Calculated properties

CBr2Se4 (No. 33) was studied in r²SCAN+rVV10, where its volume per atom equals 26.6 Å³/atom. Experimentally, it has a volume of 26.82 Å³/atom (diffraction).
Pt3TiTa4 (No. 65) was studied in DFT (PBEsol), where its volume per atom equals 16.2 Å³/atom.
NbHfSrNaO6 (No. 216) was studied in DFT (PBEsol), where its volume per atom equals 13.0 Å³/atom.
Within rigid-ion Morse (force field), orthorhombic perovskite TiMgO3 (No. 62) is found to have a volume per atom of 10.1 Å³/atom. In experiments on TiMgO3 (R-3), the volume is 10.25 Å³/atom (diffraction).
Ge3Bi2Se2Te4 (No. 160) was studied in r²SCAN+rVV10, where its volume per atom equals 28.7 Å³/atom.
Within r2SCAN meta-GGA, Hg3Mg2S2Te3 (No. 44) (pressurized to 6 GPa) is found to have a volume per atom of 22.8 Å³/atom.
Y2Si2Se7 (C2/m) was studied in DFT-LDA, where its volume per atom equals 26.2 Å³/atom.
Ti2Zr2S7Se (No. 8) was studied in r2SCAN meta-GGA, where its volume per atom equals 22.2 Å³/atom.
In3MgCd4 (No. 166) was studied in HSE06 hybrid DFT, where its volume per atom equals 24.5 Å³/atom.
SnGe3O8 (C2/m) (+2% uniaxial strain along [100]) was studied in r2SCAN meta-GGA, where its volume per atom equals 10.1 Å³/atom.
Within r2SCAN meta-GGA, NiTa8 (No. 139) is found to have a volume per atom of 17.2 Å³/atom.
Within DFT (PBEsol), Ti6Y2N (P-3m1) (at 1.5 GPa) is found to have a volume per atom of 17.9 Å³/atom.